Compound, Symmetry, System, Theory, Remark, Result, lab value
FNdS, P4/nmm, -, r²SCAN, -, largest spin moment on one atom 2.711 μB, -
FeIO₆Sr, P312, -, r²SCAN+rVV10, not the ground state, largest spin moment on one atom 4.054 μB, -
(110)-oriented Cl₆HgK₂Mn surface, P1̄, 14.4 Å film, GGA-PBEsol, not the ground state, largest spin moment on one atom 4.220 μB, -
Co₂NiRu, P4/mmm, -, HSE, -, largest spin moment on one atom 2.155 μB, -
MgAl2O4, Cmcm, "Se substituting for Al, 1 in 12", GGA-PBEsol, "doubtful: differences from other cells or methods may come from unequal k-meshes, smearings or other settings", largest spin moment on one atom 0.229 μB, -
NaFe2BiO6, R3, -, DFT-LDA, "doubtful: the moment doesn't fit the electron count, so bands are partly filled on this k-mesh", largest spin moment on one atom 3.253 μB, -
cotunnite-type europous chloride, -, -, GGA-PBEsol, -, largest spin moment on one atom 6.881 μB, -
indium gallium zinc oxide, R3m, "substitutional Re on the Ga site, 1 in 4", HLE16, "doubtful: differences from other cells or methods may come from unequal k-meshes, smearings or other settings", largest spin moment on one atom 3.129 μB, -
As₃Ga₅InN₃, P3m1, "substitutional C on the N site (site 1 of 3), 1 in 12", MS1, -, largest spin moment on one atom 0.091 μB, -
La2CoMnO6, P21/c, "(010) surface, 5.4 Å film", r²SCAN, -, largest spin moment on one atom 3.203 μB, -
Sr2RuCoO6, C2/m, -, HSE, -, largest spin moment on one atom 3.174 μB, -
tetragonal strontium molybdate(VI), -, "substitutional H on the O site, 12.5% H", r²SCAN, "doubtful: differences from other cells or methods may come from unequal k-meshes, smearings or other settings", largest spin moment on one atom 0.455 μB, -
(100)-oriented O₆Ti₂V surface, Pnnm, 7.0 Å film, HSE12s, -, largest spin moment on one atom 0.833 μB, -
wurtz-kesterite CoLi₂S₄Sn, -, -, r²SCAN+rVV10, -, largest spin moment on one atom 2.409 μB, -
F₅H₂K₂OV, C2/c, -, WC, -, largest spin moment on one atom 1.805 μB, -
Bi₂Cl₂MgMnS₄, C2/m, -, r²SCAN+rVV10, not the ground state, largest spin moment on one atom 4.421 μB, -
Sr2CoWO6, I4/m, "(100) surface, 5.5 Å film", DFT-LDA, not the ground state, largest spin moment on one atom 2.278 μB, -
(010)-oriented FeRhS₄ surface, P2₁/c, 11.0 Å film, HSE, -, largest spin moment on one atom 1.038 μB, -
KAgRuF6, P312, -, r²SCAN+D3(BJ), -, largest spin moment on one atom 1.343 μB, -
Cl₂CoO₈, R3̄, "sheet, 1 layer", r²SCAN+SOC, -, "largest spin moment on one atom 2.709 μB; largest orbital moment on one atom, in size 0.087 μB", -
MgO₄V₂, I4₁/amd, -, r²SCAN+D3(BJ)-ATM, -, largest spin moment on one atom 1.562 μB, "ordered moment 0.7 μB (for V, neutron diffraction)"
α-divanadium pentoxide, Pmmn, "substitutional Mn on the vanadium site, 1 in 8", r²SCAN+rVV10, doubtful: the result may have an error that comes from the set-up or the analysis, largest spin moment on one atom 1.613 μB, -
Mg2Mn2Te3Se, Fmm2, -, WC, not the ground state, largest spin moment on one atom 4.214 μB, -
CaF₅Mn, C2/c, -, TASK, not the ground state, largest spin moment on one atom 3.847 μB, -